Computed values

According to DFT-PBEsol, β-lead fluoride has an elastic constant C33 of 112 GPa, an elastic constant C44 of 22.2 GPa and an elastic constant C66 of 22.2 GPa. Measurements on it find a C44 of 24.54 GPa (fluorite, single crystal). According to vdW-DF-cx, sillenite bismuth silicon oxide has an isotropic shear modulus of 35.5 GPa, an isotropic Young's modulus of 90.2 GPa, an isotropic Poisson's ratio of 0.271, an elastic constant C11 of 134 GPa, an elastic constant C12 of 31.8 GPa and an elastic constant C13 of 31.8 GPa. Measurements on it find a shear modulus of 33 GPa, a Young's modulus of 84 GPa, a Poisson's ratio of 0.28, a C11 of 129.8 GPa (cubic, single crystal, 298 K) and a C12 of 29.7 GPa (cubic, single crystal, 298 K). At the RPBE level, lithium perchlorate (LiClO₄) [Pnma] shows a formation energy of -0.41 eV per atom. Measurements on it find a formation enthalpy of -380.7 kJ/mol (298 K). According to DFT (r2SCAN), ZnB12O14(OH)10 [P21/c] has a volume of 8.9 Å³ per atom. Experimentally, it has a volume of 8.94 Å³/atom (296 K, diffraction).